Within GGA-PBE, Y2Cr3Ge5 [C2/c] is found to have a lattice parameter a of 13.89 Å, a cell length b of 9.829 Å, a unit cell dimension c of 5.688 Å and a cell angle beta (conventional cell) of 114.1 deg.
Within GGA-PBEsol, ordered Mg₀.₂Zn₀.₈S [No. 160] ((0001) plane strained biaxially by -1.5%) is found to have a lattice parameter a of 3.766 Å, a unit cell dimension c of 47.55 Å, a volumetric mass density of 3.807 g/cm3, a mean nearest-neighbour (NN) spacing of 2.320 Å, a minimum first-shell coordination distance d_min of S of 2.311 Å and a longest S–X distance (X = first-shell neighbor) of 2.448 Å.
Within r2SCAN meta-GGA, ordered PtSi₀.₂₅Ge₀.₇₅ [No. 6] ((100) plane strained biaxially by +3%) is found to have a lattice parameter a of 5.584 Å, a cell length b of 3.782 Å, a unit cell dimension c of 6.284 Å, a volumetric mass density of 12.84 g/cm3, a mean nearest-neighbour (NN) spacing of 2.464 Å and a minimum first-shell coordination distance d_min of Pt of 2.387 Å.
Within GGA-PBEsol, ZrSrO₃ [No. 74] is found to have a lattice parameter a of 5.801 Å, a cell length b of 8.145 Å, a unit cell dimension c of 5.821 Å, a volumetric mass density of 5.477 g/cm3, a mean nearest-neighbour (NN) spacing of 2.170 Å and a shortest interatomic distance involving Zr of 2.089 Å. When ZrSrO3 (Pnma) is measured, the density is 5.48 g/cm³.
CeNi4Si [Cmmm] (-0.75% biaxial strain in the (001) plane) was studied in GGA-PBE, where its lattice parameter a equals 5.042 Å, its cell length b equals 8.095 Å, its unit cell dimension c equals 4.051 Å, its volumetric mass density equals 8.094 g/cm3, its mean nearest-neighbour (NN) spacing equals 2.452 Å and its minimum first-shell coordination distance d_min of Ce equals 2.739 Å.
Within GGA-PBE, Hf₂Ti₃C₂N₃ [No. 160] ((0001) plane strained biaxially by -2.4%) is found to have a lattice parameter a of 3.058 Å, a unit cell dimension c of 38.57 Å, a volumetric mass density of 9.035 g/cm3, a mean nearest-neighbour (NN) spacing of 2.162 Å, a minimum first-shell coordination distance d_min of Ti of 2.127 Å and a longest Ti–X distance (X = first-shell neighbor) of 2.180 Å.
AlSiGeTaO₈ [No. 119] was studied in r2SCAN meta-GGA, where its lattice parameter a equals 6.256 Å, its unit cell dimension c equals 6.168 Å, its volumetric mass density equals 6.006 g/cm3, its mean nearest-neighbour (NN) spacing equals 1.727 Å, its minimum first-shell coordination distance d_min of Ge equals 1.757 Å and its longest Ge–X distance (X = first-shell neighbor) equals 1.757 Å.
SnMgO₂ [No. 38] was studied in rev-vdW-DF2, where its lattice parameter a equals 3.133 Å, its cell length b equals 3.199 Å, its unit cell dimension c equals 11.11 Å, its volumetric mass density equals 5.219 g/cm3 and its mean nearest-neighbour (NN) spacing equals 2.115 Å.
Within GGA-PBE, B2 RuTi (at 1.5 GPa) is found to have a lattice parameter a of 3.074 Å, a volumetric mass density of 8.518 g/cm3, a mean nearest-neighbour (NN) spacing of 2.662 Å, a minimum first-shell coordination distance d_min of Ru of 2.662 Å, a longest Ru–X distance (X = first-shell neighbor) of 2.662 Å and a volume change of -0.685 %. In the lab, RuTi (Pm-3m) at ambient pressure shows a = 3.06 Å.
Na₃Cl₂Br [No. 139] ((110) plane strained biaxially by +1%) was studied in GGA-PBEsol, where its lattice parameter a equals 4.055 Å, its unit cell dimension c equals 17.27 Å, its volumetric mass density equals 2.571 g/cm3, its mean nearest-neighbour (NN) spacing equals 2.806 Å, its minimum first-shell coordination distance d_min of Br equals 2.847 Å and its longest Br–X distance (X = first-shell neighbor) equals 2.954 Å.
Within GGA-PBEsol, ordered Sn₀.₇₅Si₀.₂₅C [No. 215] is found to have a lattice parameter a of 4.855 Å, a volumetric mass density of 6.272 g/cm3 and a mean nearest-neighbour (NN) spacing of 2.017 Å.
Within r2SCAN meta-GGA, Sn₂InCu₃Ag₂ [No. 6] ((100) plane strained biaxially by -1%) is found to have a lattice parameter a of 5.411 Å, a cell length b of 4.150 Å, a unit cell dimension c of 6.400 Å, a volumetric mass density of 8.829 g/cm3, a mean nearest-neighbour (NN) spacing of 2.648 Å and a minimum first-shell coordination distance d_min of Cu of 2.491 Å.
AlGa₂InO₆ [No. 146] ((0001) plane strained biaxially by -1%) was studied in GGA-PBE, where its lattice parameter a equals 5.092 Å, its unit cell dimension c equals 13.75 Å, its volumetric mass density equals 6.087 g/cm3, its mean nearest-neighbour (NN) spacing equals 1.943 Å, its minimum first-shell coordination distance d_min of O equals 1.903 Å and its longest O–X distance (X = first-shell neighbor) equals 2.283 Å.
Within r2SCAN meta-GGA, NbMoN2 [P-3m1] is found to have a lattice parameter a of 2.888 Å, a unit cell dimension c of 5.757 Å, a volumetric mass density of 8.659 g/cm3, a mean nearest-neighbour (NN) spacing of 2.194 Å, a minimum first-shell coordination distance d_min of N of 2.186 Å and a longest N–X distance (X = first-shell neighbor) of 2.220 Å.
trigonal Te [P3121] (at 2 GPa) was studied in PBE+D3(BJ), where its lattice parameter a equals 4.205 Å, its unit cell dimension c equals 5.973 Å, its volumetric mass density equals 6.951 g/cm3, its mean nearest-neighbour (NN) spacing equals 2.922 Å, its minimum first-shell coordination distance d_min of Te equals 2.922 Å and its longest Te–X distance (X = first-shell neighbor) equals 2.922 Å. As measured, Te (A8, P3121) at ambient pressure has a = 4.45, c = 5.88 Å. As measured, Te (P3121) at ambient pressure has a density of 6.232 g/cm³ (298 K).
Within GGA-PBEsol, cubic FeBaO₃ is found to have a lattice parameter a of 3.904 Å, a volumetric mass density of 6.729 g/cm3 and a mean nearest-neighbour (NN) spacing of 2.114 Å. In the lab, FeBaO3 (Pm-3m) shows a = 3.97 Å (cubic perovskite, powder). In the lab, FeBaO3 (perovskite type) shows a density of 6.303 g/cm³ (X-ray cell volume).